## Ti2VAlC2 (P63mc)
PET-OMat-S (machine-learned potential) results
volume: 12.1 Å3/atom

## IrSn2 (Fm-3m)
MACE-MPA-0 (machine-learned potential) results
highest Γ-point phonon frequency of the simulation cell: 150.6 1/cm

## CaMg3O2S2 (C2)
HSE results
computed minimum direct band gap: 4.146 eV

## delafossite silver indium oxide (R-3m), uniaxial strain ε = +1.2% along [1-100]
HSE results
computed Eg: 1.61 eV
measured: unstrained AgInO2 (3-layer polytype, R-3m): band gap = 2.05 eV (powder, diffuse reflectance)

## Re5Ga (Cmmm), -3% (100) biaxial strain
r²SCAN results
unit cell dimension a: 4.120 angstrom
b-axis length: 10.70 angstrom
cell parameter along the c axis: 3.886 angstrom
crystal density: 19.40 g/cc
nearest-neighbor distance averaged over all atoms: 2.627 angstrom
shortest Re–neighbor distance in the first coordination shell: 2.616 angstrom

## YScSe2 (R-3m)
GGA-PBEsol results
resistivity ρ at 300 K: 37.8 uOhm cm

## A15 W3Si
MS-PBEl results
DOS near EF (about ±0.4 eV): 0.416 states/eV per atom

## ScHBrI (R3m)
r2SCAN+D3(BJ) results
directional harmonic mean hole mass ⟨1/mh*⟩⁻¹: 0.855 mₑ